Computed values

| crystal | symmetry | system | theory | result | experiment |
|---|---|---|---|---|---|
| L10 NiPt | - | - | HSE | DOS near E_F (about ±0.2 eV) 0.363 states/eV per atom; spin polarization ratio near the Fermi energy -39.48 %; largest local magnetic moment (spin contribution) 1.290 μB | Ni0.5Pt0.5 (alloy, Fm-3m): ordered moment 0.28 μB (for Ni, magnetic diffuse neutron scattering) |
| TaNi | P4/mmm | on the lattice of TaPd | GGA-PBEsol | DOS near E_F (about ±0.2 eV) 0.998 states/eV per atom; mean Fermi speed 4.089 10⁵ m/s; largest local magnetic moment (spin contribution) 0.000 μB; intraband plasma frequency ω_p (isotropic average) 5.877 eV; intraband plasma frequency ω_p (E ∥ ab) 6.056 eV; c-axis unscreened plasma energy 5.503 eV | - |
| Ti4AgAl5 | P4/mmm | on the lattice of Ni4AgAl5 | LDA (VWN) | DOS near E_F (about ±0.2 eV) 0.592 states/eV per atom | - |
| PbSi₃ (lead silicide) | C2/m | at the lattice parameters of GeSi₃ | GGA-PBEsol | DOS near E_F (about ±0.2 eV) 0.191 states/eV per atom | - |
| intermetallic ZrTiAgIn | P4mm | - | GGA-PBEsol | DOS near E_F (about ±0.2 eV) 0.916 states/eV per atom; mean Fermi speed 2.933 10⁵ m/s; intraband plasma frequency ω_p (isotropic average) 3.961 eV; intraband plasma frequency ω_p (E ∥ ab) 4.329 eV; c-axis unscreened plasma energy 3.096 eV; directionally averaged resistivity–mean free path product 12.50 10⁻¹⁶ Ω m² | - |
| intermetallic Pt₂CuZn₅ | I4/mmm | - | LDA | DOS near E_F (about ±0.2 eV) 0.309 states/eV per atom | - |
| intermetallic VAu | Cmmm | - | LDA | DOS near E_F (about ±0.2 eV) 1.198 states/eV per atom; mean Fermi speed 2.458 10⁵ m/s | - |
| intermetallic ZrTiZn | I4mm | - | MS-B86bl | DOS near E_F (about ±0.2 eV) 0.985 states/eV per atom; mean Fermi speed 2.861 10⁵ m/s | - |
| Ta₂B (ditantalum boride) | R3m | at the lattice parameters of Zr₂B | MS-B86bl | DOS near E_F (about ±0.2 eV) 0.899 states/eV per atom | - |
| intermetallic Pd₂Ni | I4/mmm | uniaxial strain ε = +3% along [001] | LDA (VWN) | DOS near E_F (about ±0.2 eV) 1.703 states/eV per atom; mean Fermi speed 2.664 10⁵ m/s; spin polarization ratio near the Fermi energy -66.58 %; largest local magnetic moment (spin contribution) 0.839 μB | - |
| intermetallic Fe₂Ni₃Pd | P4/mmm | - | GGA-PBEsol | DOS near E_F (about ±0.2 eV) 0.913 states/eV per atom; spin polarization ratio near the Fermi energy -54.34 %; isotropic shear modulus μ (Hill approximation) 91.46 GPa; Young's modulus (Voigt–Reuss–Hill average) 240.0 GPa; elastic constant C11 374.1 GPa; elastic constant C12 91.43 GPa | - |
| intermetallic Pd₂Ga₂Al | P3̄m1 | - | LDA | DOS near E_F (about ±0.2 eV) 0.235 states/eV per atom | - |
| Ir2RhZn | Pmm2 | - | r2SCAN+SOC | DOS near E_F (about ±0.2 eV) 0.850 states/eV per atom; mean Fermi speed 3.239 10⁵ m/s | - |
| ScRhAgAu | Pmmm | - | r2SCAN+SOC | DOS near E_F (about ±0.2 eV) 0.132 states/eV per atom | - |
| ordered Ta₀.₂Nb₀.₈N | Amm2 | - | HSE | DOS near E_F (about ±0.2 eV) 0.027 states/eV per atom | - |
| W2VMoC4 | R3m | on the lattice of Ti2VMoC4 | BEEF-vdW | DOS near E_F (about ±0.2 eV) 0.565 states/eV per atom | - |